First-principles data

Task: estimate the mBJ result for ordered Y3Sc0.5In0.5N4 in P2/m.
Answer: computed electronic band gap 1.43 eV

Q: What does HSE06 give for TiTeSe4O12 in P-1?
A: The computed electronic band gap is 3.03 eV.

Q: What does HSE06 give for RbTaP2O8 in C2/m?
A: The computed electronic band gap is 5.03 eV.

Task: estimate the mBJ result for C6H8N10O10 in P-1.
Answer: computed electronic band gap 3.01 eV

Task: estimate the r²SCAN result for MoWCoNi2Si4 in P1.
Answer: computed electronic band gap 0.00 eV

Q: What does HSE03+SOC give for BaIn6Sn2 in P4/mmm?
A: The computed electronic band gap is 0.00 eV.

Task: estimate the vdW-DF2 result for ZnAu2Ga in P6_3/mmc (at a pressure of 10 GPa).
Answer: computed electronic band gap 0.00 eV

Q: What does HSE06 give for Ba2RuN2 in I4/mmm?
A: The computed electronic band gap is 0.30 eV.

Q: What does rev-vdW-DF2 give for C12H18As2O5 in P1 (at a pressure of 1.5 GPa)?
A: The computed electronic band gap is 0.72 eV.

Task: estimate the TASK result for dolomite-type Mg0.5Cd0.5CO3 (-1.5% axial strain in the [11-20] direction).
Answer: computed electronic band gap 5.42 eV

Task: estimate the HSE06 result for Co5Ni in Cmmm.
Answer: computed electronic band gap 0.00 eV

Q: What does r²SCAN give for Cu2HgSnSe2Te2 in P1 (P1 ordered phase, 67% dissimilar pairs) (remark: doubtful: the gap is so narrow that the bands may be crossed or inverted)?
A: The computed electronic band gap is 0.02 eV.

Q: What does r²SCAN give for Pt7Ni5 in Pmm2?
A: The computed electronic band gap is 0.00 eV.

Task: estimate the r²SCAN result for MoOF4 (molybdenum tetrafluoride oxide) in C2/c.
Answer: computed electronic band gap 4.24 eV

Q: What does PBEsol give for KCu4S3 in P4/mmm (under biaxial strain of -2% in the (001) plane)?
A: The computed electronic band gap is 0.00 eV.
When unstrained KCu4S3 (P4/mmm) is measured, the band gap is 0 eV (metallic, no gap).

Task: estimate the HSE06 result for BeHg3S4 in P-43m.
Answer: computed electronic band gap 1.37 eV